First-principles data

| Crystal | Space group | Case | Theory | Remark | Result | measured |
|---|---|---|---|---|---|---|
| LaYCr2O6 | R3 | +2% uniaxial strain along [0001] | HSE03 | - | calculated electronic band gap 4.15 eV | - |
| gaspéite (NiCO₃) | - | - | PBEsol | - | maximum local spin moment 1.509 Bohr magnetons | ordered moment 1.9 μB (for Ni, at 4.5 K, by neutron diffraction, on a powder) |
| HgSO₄ | F4̄3m | - | SevenNet-0 (machine-learned potential) | - | volume 26.9 A^3/atom | HgSO4 (Pmn21): volume 12.59 Å³/atom (diffraction) |
| Hf₃S₄Se₂ | P3̄m1 | P3̄m1-ordered, unlike-pair fraction 17% | PBE+D3(BJ) | - | formation energy from the elements -1.58 eV per atom | - |
| ordered Sn₁.₂₅Si₀.₇₅C | Pm | - | revTPSS | doubtful: it includes the strain energy of another functional's geometry | formation energy from the elements 0.54 eV per atom | - |
| ordered In₀.₃₇₅Al₀.₆₂₅As | Cm | - | BLYP+D3 | doubtful: it includes the strain energy of another functional's geometry | formation energy from the elements -0.60 eV per atom | - |
| Ca2Zn3O5 | Immm | at 8 GPa | rigid-ion Morse (force field) | - | volume 10.9 A^3/atom | - |
| Fe₂CoNi | Pmmm | - | PBEsol | - | volume 10.9 A^3/atom | - |
| Na3BrI2 | P-3m1 | +3% biaxial strain in the (0001) plane | PBEsol | - | strain energy Es 4.653 meV per atom; mean biaxial stress (tension positive) 0.792 GPa | - |
| body-centered tetragonal In | - | (001)-plane biaxial strain: +3.6%, cell clamped out of plane | PBE | - | density of states N(E) averaged over approximately EF ± 0.2 eV 0.503 states/eV per atom; ⟨vF⟩ 13.26 10⁵ m/s; mean biaxial stress (tension positive) 2.268 GPa | - |
| fct CoPt | - | - | PET-OMat-S (machine-learned potential) | - | volume 13.4 A^3/atom | volume 13.34 Å³/atom (diffraction) |
| SrCaGaNbO₆ | I4̄ | - | r2SCAN | - | mass per unit volume 5.369 g/cm³; avg. NN distance rNN 2.088 angstrom; lattice parameter a 5.493 angstrom; length of lattice vector c 7.920 angstrom; Nb-site bond length averaged over the 6 nearest neighbours 1.980 angstrom | - |
| cubic K₂SiF₆ | - | - | r2SCAN | - | calculated electronic band gap 8.60 eV | optical gap 9.6 eV (powder, 7.3 K, exciton peak in synchrotron VUV luminescence excitation spectrum) |
| Mg3ZnO4 | Pm-3m | - | PET-OMat-S (machine-learned potential) | - | volume 9.8 A^3/atom | - |
| ordered Hf₀.₄Zr₀.₆C | R3̄m | -1.5% uniaxial deformation along [11̄00] | PET-OMAD-S (machine-learned potential) | - | volume 12.4 A^3/atom | - |
| L12 NiPt₃ | Pm3̄m | - | optB88-vdW | doubtful | ⟨vF⟩ 2.818 10⁵ m/s | - |
| BeAg₄O₆ | R3̄m | - | optB88-vdW | - | formation energy from the elements -0.55 eV per atom | - |
| ordered SbSBr₀.₂₅I₀.₇₅ | Pm | +1% uniaxial deformation along [001] | GW (G0W0 from PBE) | doubtful: the step to a band edge, which was taken from another method's bands, may not hold here | calculated electronic band gap 2.13 eV | - |
| NiFe | P6̄m2 | +3% [11̄00]/[0001] shear strain | PBEsol | - | magnetic moment per atom 1.54 μB/atom | unstrained Fe0.5Ni0.5 (alloy, Fm-3m): saturation moment per atom 1.65 μB (magnetisation) |
| InGa3P4 | R3m | +2.4% uniaxial strain along [1-100], other dimensions held | PBE | - | electron effective mass m* 0.07 m0 | - |
| HfSi₃O₈ | C2 | - | PBE | doubtful | hole eff. mass (directional harmonic avg.) 2.144 m0 | - |
| PbSn2SSe2 | P-3m1 | -3.6% biaxial strain in the (11-20) plane | PET-OMat-S (machine-learned potential) | - | strain energy Es 19.85 meV per atom; mean biaxial stress (tension positive) -3.367 GPa | - |
| GdPtHgCd | F4̄3m | - | PBEsol+U | - | magnetic moment per atom 1.82 μB/atom | - |
| Ti₂MnCN₂ | P3m1 | - | PBE | - | magnetic moment per atom 0.26 μB/atom | - |